formula  space group  system  functional  remark  result  observed
(010)-oriented LaAgC₂O₆ surface  Pmc2₁  -  r²SCAN+rVV10  -  depth of the valence band maximum below the vacuum level in semilocal DFT 4.82 eV; electron affinity χ from a semilocal functional 1.97 eV  -
CuSbSe  Pnma  -  DFT-r2SCAN  -  total magnetic moment per atom 0.00 Bohr magnetons per atom  -
Zn₄NdLi₂  I4/mmm  -  r²SCAN+rVV10  -  volume per atom 17.1 Å³/atom  -
Sr8Pt7TiTe8O48  P312  -  G0W0 with spin-orbit coupling  -  computed band-gap energy 4.47 eV  -
(102)-oriented FeB-type NiY surface  -  spin polarization neglected  DFT-r2SCAN  -  E_vac − EF 3.22 eV  -
Zr₂ScN₂  Immm  -  DFT-r2SCAN  -  theoretical density 5.84 g/cm³; energy above the lowest-energy combination of other phases 107 meV atom⁻¹; E_coh per atom 6.60 eV/atom; total density of states (TDOS) at EF 0.57 per eV per atom  -
CuCrTeO6  Pc  (110) surface  r²SCAN+U  -  surface energy σ 0.81 J/m²  -
TaRu  P4/mmm  (211) surface  DFT-r2SCAN  -  surface energy σ 2.50 J/m²  -
Pb2MgUO6  P21/c  -  DFT-HSE06  -  HSE06 minimum same-k energy spacing from the lowest conduction band to the next near the conduction band minimum (up to 5 eV) 0.04 eV  -
Cu3Mo2O9  P-1  (121) surface  RPBE  relaxed again to a b axis 12% longer than its try's  DFT-RPBE adsorption energy E_ads of O 3.41 eV  -
Li7Hg2  P-3m1  (10-12) surface  DFT-r2SCAN  on (10−12), nearest to Li  E_ads(dissociated H₂O, adjacent fragments, r2SCAN) -2.60 eV  -
Mg3V2O8  Cmce  -  r²SCAN+rVV10  -  G-modulus 72 GPa; Young's modulus (Y) 180 GPa  -
alpha-As₂Te₃  C2/m  -  DFT-HSE06  -  computed direct gap Eg^dir 0.88 eV; computed fundamental gap including spin–orbit effects 0.58 eV  band gap = 1.0 eV (298 K), band gap = 1.0 eV (monoclinic, 0 K)
SnLa₂Sb  Cmcm  -  DFT-r2SCAN  -  theoretical density 6.32 g/cm³; energy above the lowest-energy combination of other phases 13 meV atom⁻¹; E_coh per atom 4.63 eV/atom; total density of states (TDOS) at EF 0.52 per eV per atom  -
Cu2MgGeSe4  I-42m  (001) surface  DD-RSH-CAM, as a correction to r²SCAN+rVV10  -  DD-RSH-CAM ionization potential 5.75 eV; E_vac − E_CBM (DD-RSH-CAM) 3.78 eV  -
BiScSe  Pnma  -  DFT-r2SCAN  -  theoretical density 5.91 g/cm³; energy above the lowest-energy combination of other phases 160 meV atom⁻¹; E_coh per atom 4.07 eV/atom  -
(105)-oriented W₅Nb₄ surface  I4/mmm  -  DFT-r2SCAN  -  surface energy σ 3.32 J/m²  -
(101̄0)-oriented BiErO₃ surface  R3c  -  band alignment in G0W0 (on r²SCAN's bands)  from the mean of two faces 0.4 eV apart; a learned potential puts a cut that couldn't be used 0.28 J/m² lower; 4f levels left out  E_vac − E_VBM at the G0W0 level 6.56 eV; electron affinity χ at the G_0W_0 level 1.98 eV; CBM energy above the H⁺/H₂ redox level at pH 7 (G₀W₀) 2.04 eV; OER overpotential χ(O₂) supplied by the G₀W₀ valence band edge at pH 7 1.31 eV; G₀W₀ minimum band-edge margin for overall water splitting at neutral pH on the lowest-energy surface 1.31 eV  -
HfBiSrKO₆  F4̄3m  -  DFT-HSE06  -  volume per atom 14.1 Å³/atom  -
(102)-oriented V₈Y₇LaO₃₂ surface  I4̄  -  DFT-r2SCAN  -  surface energy σ 1.02 J/m²  -
SnMg₈  Cmcm  -  DFT-r2SCAN  -  total magnetic moment per atom 0.00 Bohr magnetons per atom  -
W15MnB16  C2  -  DFT-r2SCAN  -  K0 346 GPa  -
Sr2PdCu  P21/m  -  r²SCAN+rVV10  -  theoretical density 5.27 g/cm³; energy above the lowest-energy combination of other phases 10 meV atom⁻¹; E_coh per atom 3.44 eV/atom; total density of states (TDOS) at EF 0.44 per eV per atom  -
CsKSnBi  Pbcm  (001) surface  r²SCAN+rVV10  perhaps lowered by a distortion  surface energy σ 0.34 J/m²  -
AlY₂Ge  Amm2  -  DFT-r2SCAN  -  maximum magnetic moment on an individual atom 0.11 Bohr magnetons; net magnetization 0.00 T; abs(P(EF)) 0.00 %; lowest energy among non-FM spin configurations, referenced to FM -11 meV per magnetic atom  -
(211)-oriented V₂Nb₄Si₅ surface  Ibam  -  DFT-r2SCAN  -  E_vac − EF 4.04 eV  -
Pt₃Co₁₃  P6̄m2  -  DFT-r2SCAN  -  theoretical density 11.95 g/cm³; energy above the lowest-energy combination of other phases 40 meV atom⁻¹; E_coh per atom 4.95 eV/atom; total density of states (TDOS) at EF 0.82 per eV per atom  -
AgPt₅Sc₆  Immm  -  DFT-r2SCAN  -  average formation energy E_f for a vacancy set 0.58 eV  -
ZrSiSe  P4/nmm  -  DFT-r2SCAN  -  volume per atom 18.8 Å³/atom  volume = 18.30 Å³/atom (diffraction)
Ba2ZnN2  I4/mmm  -  r²SCAN+rVV10  -  G-modulus 25 GPa; Young's modulus (Y) 67 GPa  -
Y3P2S  Immm  -  DFT-r2SCAN  -  volume per atom 22.3 Å³/atom  -
HgNa₂SiTe₄  I4̄2m  -  r²SCAN+rVV10  -  formation enthalpy -0.52 eV/atom  -